DFT results

[HSE06] GaAl₃N₂P₂ (P3m1), +3% (0001) biaxial strain: computed smallest direct gap = 0.375 eV, energy relative to the unstrained cell = 17.89 meV/atom, mean in-plane stress, positive in tension = 5.981 GPa
[MACE-MPA-0 (machine-learned potential)] Cd₄HgZnSe₆ (P3m1): volume = 29 Å³/atom
[PBEsol] BeCN2 (I-42d), at 6 GPa: volume = 9 Å³/atom
[DD-r2SCANH] cuprous chromite (CuCrO₂) (Cmcm), pressure: 1.5 GPa: largest spin moment on one atom = 2.548 μB [experiment: CuCrO2 (R-3m): ordered moment = 2.8 μB (for Cr, give or take 0.2, the largest moment of an elliptical helix, at 5 K, by neutron diffraction, on a single crystal)]